Calculated properties

Experimentally, Ga3Ni2 (P-3m1) has a volume of 13.89 Å³/atom (diffraction). According to PBE, Ga₃Ni₂ (space group P3̄m1) has a volume of 14.2 Å³ per atom.
At the PBE+D3(BJ) level, Al₂Ga₂P₃As (space group Pm) (biaxially strained by +3.6% in the (100) plane) shows a volume of 22.2 Å³ per atom.
As measured, ZnMn (Pm-3m) has a volume of 14.47 Å³/atom (diffraction). At the PBEsol level, ZnMn (space group Pm3̄m) shows a volume of 12.7 Å³ per atom.
According to PET-MAD-S 1.6 (machine-learned potential), V₄HfC₃ (space group P6₃/mmc) (+1% uniaxial deformation along [0001]) has a volume of 11.3 Å³ per atom.
At the PBE+D3(BJ) level, W₂SeTe₃ (space group P3m1) (external pressure of 6 GPa) shows a volume of 21.2 Å³ per atom.
According to PBE, AlLiCs₂I₆ (space group P4/mmm) has a volume of 41.9 Å³ per atom.
At the LDA level, GaCsOSe (space group Pmm2) shows a volume of 24.4 Å³ per atom.
At the PET-MAD-S 1.6 (machine-learned potential) level, MoTaC₂ (space group R3̄m) shows a volume of 10.7 Å³ per atom.
In the lab, RuAs2 (Pnnm) shows a volume of 16.61 Å³/atom (diffraction). At the MS2 level, löllingite-type ruthenium diarsenide shows a volume of 16.5 Å³ per atom.
According to LDA, In₄Pd₃ (space group I4/mmm) has a volume of 17.7 Å³ per atom.
At the PBEsol level, Al₄PAs₃ (space group Pmm2) shows a volume of 22.3 Å³ per atom.
When unstrained Ge (Fd-3m) is measured, the volume is 22.63 Å³/atom (diffraction). According to Tersoff (force field), 4H-Ge (space group P63/mmc) (+0.75% biaxial strain in the (10-10) plane) has a volume of 22.9 Å³ per atom.